First-principles data

crystal	symmetry	case	functional	remark	result	experiment
Sr2FeTaO6	P4/mmm, #123	+1.6% uniaxial strain along [100]	DFT (r2SCAN)	-	density of states within about 0.2 eV of the Fermi level 0.136 states/eV per atom; spin polarisation near the Fermi level -65.82 %; largest spin moment on one atom 4.013 μB; energy relative to the unstrained cell 2.947 meV/atom; uniaxial stress, positive in tension 4.698 GPa	-
In2Ga5P2Sb5	Cm	-	PET-OMAD-S (machine-learned potential)	-	lowest optical phonon at the zone centre (negative if imaginary) 31.87 cm⁻¹	-
CoCrS2Br2	-	2D sheet, +0.5% biaxial strain in its plane	PET-OMat-S (machine-learned potential)	-	energy relative to the unstrained cell 0.415 meV/atom; mean in-plane stress, positive in tension 0.492 N/m	-
In3Al2N2Sb3	Imm2	-	DFT (LDA)	-	formation energy -0.06 eV per atom	-
NiCu2Zn	P4/mmm, #123	+2% biaxial strain in the (001) plane, other dimensions held	DFT-PBEsol	-	mean distance to the nearest neighbour 2.555 Å; shortest distance from Cu to its first shell of neighbours 2.555 Å; longest distance from Cu to its first shell of neighbours 2.567 Å	-
tetragonal BaTiO3	-	-2% uniaxial strain along [001]	vdW-DF-C09	-	volume 12.6 Å³ per atom	unstrained BaTiO3 (P4mm): volume = 12.86 Å³/atom (diffraction)
PdFe	Pm-3m, #221	-	MACE-MPA-0 (machine-learned potential)	not the ground state; without LO-TO splitting	highest zone-center phonon 178 cm⁻¹	-
Ti5NiBSi2	Amm2, #38	+2% biaxial strain in the (001) plane, other dimensions held	DFT-PBE	-	calculated band gap 0.00 eV	-
anatase TiO2	-	-	GW (G0W0 from PBEsol)	-	calculated smallest direct gap 4.077 eV	smallest direct gap = 3.5 eV (anatase)
ScBiO2Te	I4mm, #107	-3% biaxial strain in the (110) plane	DFT-PBE	-	energy relative to the unstrained cell 17.48 meV/atom; mean in-plane stress, positive in tension -5.250 GPa	-
HfO2	-	2D sheet, +1.2% biaxial strain in its plane	DFT-PBE	-	mean distance to the nearest neighbour 2.116 Å; height between the outermost atoms 1.893 Å; shortest distance from O to its first shell of neighbours 2.116 Å; longest distance from O to its first shell of neighbours 2.116 Å	-
AlB3N3P	Imm2, #44	at 1.5 GPa	rev-vdW-DF2	-	electron effective mass 0.55 electron masses	-